Simulation summary

trigonal MgCdHg$_{2}$Se$_{4}$ (P3m1)
functional: PBEsol
E$_{form}$: -0.54 eV per atom

wolframite-type NiMoO$_{4}$, -2% isotropic strain within the (010) plane
functional: HSE12s
remark: not the ground state
maximum local spin moment: 1.792 μ_B
total energy per atom referenced to zero strain: 8.118 meV atom⁻¹
average in-plane normal stress (+ tensile, − compressive): -6.314 GPa
lab value: unstrained NiMoO4 (C2/m): ordered moment 1.45 μB (for Ni, 1.5 K, neutron powder diffraction)

tetragonal SrCuF$_{4}$ (I4/mcm)
functional: PBEsol
E$_{form}$: -2.73 eV per atom

YGa2AlN4 (Pmm2)
functional: PBEsol
total (electronic + ionic) dielectric constant: 12.0

rhombohedral IrAuCu$_{2}$ (R3m), constrained to the NiAuCu$_{2}$ lattice
functional: N12
near-Fermi-level density of states (DOS, window half-width ≈ 0.2 eV): 0.611 states/eV per atom
average v$_{F}$: 4.315 10⁵ m/s

Mg2CdZnSe4 (Cm)
functional: r²SCAN
m$_{e}$*: 0.17 mₑ

trigonal Ag$_{2}$NaTa$_{3}$O$_{9}$ (P$\bar{3}$m1)
functional: optB86b-vdW
calculated E$_{gap}$: 2.16 eV

monoclinic Ba$_{2}$Ca$_{2}$Au$_{4}$As$_{3}$P (Cm)
functional: PET-OMAD-S (machine-learned potential)
Hill shear modulus: 35.33 GPa
Young's modulus (Voigt–Reuss–Hill average): 89.62 GPa
maximum phonon frequency at Γ (simulation cell): 265.6 cm-1
excess enthalpy over a mechanical mixture of P$\bar{3}$m1 BaCaAu$_{2}$As$_{2}$ and P$\bar{3}$m1 BaCaAu$_{2}$P$_{2}$: 2.552 meV atom⁻¹
VRH Poisson's ratio: 0.268
longitudinal acoustic velocity (polycrystalline average): 3.694 km s⁻¹